Calculated properties

Task: estimate the LDA result for Heusler FeCo2Ge (Fm-3m).
Answer: energy of formation -0.17 eV/atom
In the lab, it shows a formation enthalpy of -46 kJ/mol (give or take 0.022, at 298 K, by direct synthesis calorimetry).

Q: What does MGGAC give for CoUP2 (P4/nmm) ([001] axis strained by +3%, remaining dimensions unchanged) (remark: doubtful)?
A: The net moment is 0.17 μB/atom.

Task: estimate the LDA result for monoclinic benzene (C6H6) (P21/c) (at 4 GPa) (remark: doubtful).
Answer: hole mass (harmonic mean over directions) 1.727 m_e

Task: estimate the GGA-PBEsol result for Cu3AgMo2Ta2 (P4mm).
Answer: density of states within about 0.2 eV of the Fermi level 0.800 states/eV per atom

Task: estimate the GGA-PBEsol result for Ni3Co4Ir (P3m1).
Answer: bulk modulus 248 GPa

Q: What does rev-vdW-DF2 give for MoTa4SSe9 (R3m) (+2.4% (0001) biaxial strain)?
A: The density of states within about 0.4 eV of the Fermi level is 0.559 states/eV per atom.

Task: estimate the Stillinger-Weber (force field) result for Zn3CdS4 (I-42m).
Answer: shear modulus (Hill average) 30.04 GPa, Young's modulus (Hill average) 80.04 GPa, elastic constant C11 117.1 GPa, elastic constant C12 69.77 GPa, elastic constant C13 59.30 GPa and elastic constant C33 106.9 GPa

Q: What does rev-vdW-DF2 give for HfTe5 (hafnium pentatelluride) (Cmcm) (+3% axial strain in the [001] direction)?
A: The volume is 33.8 Å³/atom.
Measurements on unstrained HfTe5 (Cmcm) find a volume of 32.95 Å³/atom (diffraction).

Task: estimate the GGA-PBEsol result for V2Hf2C3N (R-3m).
Answer: lowest optical phonon at the zone centre (negative if imaginary) 94.94 cm⁻¹

Q: What does SCAN give for an atomically thin sheet of Sb4S3Se3 (strained +1% along both in-plane axes) (remark: doubtful)?
A: The electron affinity is 4.56 eV.

Q: What does r²SCAN give for PdPt2Ni2Ru (I4mm)?
A: The density of states within about 0.4 eV of the Fermi level is 1.181 states/eV per atom, the spin polarisation near the Fermi level is -30.46 % and the largest spin moment on one atom is 0.914 μB.

Task: estimate the LDA result for AlInP2 (P3m1).
Answer: energy of formation -0.40 eV/atom

Task: estimate the HISS result for VSnO2 (R-3m).
Answer: net moment 0.50 μB/atom

Task: estimate the GGA-PBEsol result for tetrataenite (NiFe) (under an applied pressure of 8 GPa).
Answer: lattice constant a 2.433 Å, lattice constant c 3.502 Å, density 9.172 g/cm³, mean distance to the nearest neighbour 2.433 Å, shortest distance from Fe to its first shell of neighbours 2.433 Å and longest distance from Fe to its first shell of neighbours 2.455 Å
In the lab, NiFe (tetrataenite, P4/mmm) at ambient pressure shows a = 2.533, c = 3.582 Å (X-ray diffraction) and a density of 8.275 g/cm³ (calculated from cell).

Task: estimate the BEEF-vdW result for AlTaSi (P21/m) (+1.5% (010) biaxial strain).
Answer: density of states within about 0.4 eV of the Fermi level 0.379 states/eV per atom

Q: What does GGA-PBEsol give for B5PAs3Sb (R3m)?
A: The mean electron mass is 0.32 m_e.